Simulation summary

* Hf2Ni3Cu4 (C2/m): SevenNet-l3i5 (machine-learned potential) volume per atom 13.1 Å^3/atom
* CaRhAl5 (P4/mmm, #123), Ga_Al defect (12-fold site), 1 in 20: GGA-PBEsol (remark: doubtful) density of electronic states g(E) within roughly 0.4 eV on either side of the Fermi level 0.349 states/eV per atom
* (100)-oriented Sr2Pd surface (I4/mcm, #140), 11.1 Å film: r²SCAN average distance from each atom to its closest neighbor 3.010 angstrom, film thickness t from the outermost nuclear positions 10.03 angstrom, shortest interatomic distance 2.980 angstrom
* CdSnAsSb (Cc), (010) surface, 13.4 Å film: r2SCAN+D3(BJ)-ATM calculated electronic band gap 0.64 eV
* ZnTeMoO6 (P2_12_12, #18), 2D slab, 2 layers: sX-LDA electron affinity χ 5.03 eV
* BaCd (Pm-3m), (110) surface, 5.9 Å film: r²SCAN density of electronic states g(E) within roughly 0.2 eV on either side of the Fermi level 1.116 states/eV per atom
* NbW3S5Te3 (P3m1, #156), P_S defect (site 3 of 5), 1 in 15: HSE06+D3(BJ) substitution energy 1.48 eV
* Ti5GaSb2 (I4/mcm, #140), Ga_Ti^0 defect (6-fold site), 32-atom cell: r²SCAN density of electronic states g(E) within roughly 0.4 eV on either side of the Fermi level 0.786 states/eV per atom
* (101)-oriented TaRh surface (P4/mmm, #123), 18.2 Å film: DFT-LDA (remark: doubtful: it includes the strain energy of another functional's geometry) surface formation energy 2.72 J/m2
* (110)-oriented MnCoPtGa surface (F-43m, #216), 4.2 Å film: DFT-LDA (remark: doubtful: it includes the strain energy of another functional's geometry) surface formation energy 2.27 J/m2
* HfNb2Cr2N5 (R3m, #160), Co_Cr defect (site 1 of 2), 1 in 8: GGA-PBEsol (remark: doubtful) total magnetic moment per cell 14.72 Bohr magnetons
* CsNa2H3 (Immm, #71): SevenNet-l3i5 (machine-learned potential) polycrystalline shear modulus in the Voigt-Reuss-Hill approximation 10.53 GPa, aggregate Young's modulus Y (VRH) 26.66 GPa, Poisson's ratio (Voigt–Reuss–Hill average) 0.265, aggregate compressional wave velocity VP 3.667 km/s, polycrystalline transverse sound velocity 2.073 km/s, Debye temperature from elastic constants 250.7 K
* NaNb3O8 (Pmmn), Ta substituting for Nb (4-fold site), 1 in 12: MACE-MPA-0+D3(BJ) (machine-learned potential) substitution energy -1.04 eV
* RbAuI4O12 (C2, #5): DD-PBE0 calculated widest band gap in the vicinity of the Fermi level 4.523 eV, calculated highest occupied to lowest unoccupied eigenvalue gap 4.523 eV [observed: band gap 2.5 eV]
* CsAlCl4 (Pnma, #62): GW (G₀W₀@r2SCAN) calculated widest band gap in the vicinity of the Fermi level 8.599 eV, calculated highest occupied to lowest unoccupied eigenvalue gap 8.599 eV
* Cs2IrFCl5 (I4mm), (100) surface, 7.1 Å film: r²SCAN maximum local spin moment 0.542 Bohr magnetons
* BaYAgSSe2 (Cmcm), neutral Y-on-Ag antisite, 36-atom cell: r2SCAN+D3(BJ) (remark: doubtful: the moment doesn't fit the electron count, so bands are partly filled on this k-mesh) total magnetic moment per cell 1.25 Bohr magnetons, maximum local spin moment 0.245 Bohr magnetons
* Zr4RuOs3Fe4Sn4 (P-43m, #215): r²SCAN volume per atom 16.0 Å^3/atom
* LaCN2F (Cmcm, #63), Lu_La defect, 1 in 6: MACE-MPA-0 (machine-learned potential) substitution energy 0.71 eV
* TaCoNi2, slab cut parallel to the (100) plane, about 7 Å thick: GGA-PBEsol density of electronic states g(E) within roughly 0.2 eV on either side of the Fermi level 1.140 states/eV per atom
* (100)-oriented Sr2Ca2Bi2S surface (I4/mmm, #139), 5.2 Å film: HSE calculated electronic band gap 1.52 eV
* Mg7In (C2/m, #12): HSE03 density of electronic states g(E) within roughly 0.4 eV on either side of the Fermi level 0.381 states/eV per atom
* (10-10)-oriented LiRhSe2 surface (P-3m1, #164), 9.8 Å film: AM05 (remark: doubtful: it includes the strain energy of another functional's geometry) surface formation energy 0.85 J/m2
* Sr2Ag3In4Sn (P-4m2, #115), Sr_In^0 defect (site 1 of 3), 30-atom cell, from the pure elements: HSE (remark: doubtful: it includes the strain energy of another functional's geometry) formation enthalpy 0.89 eV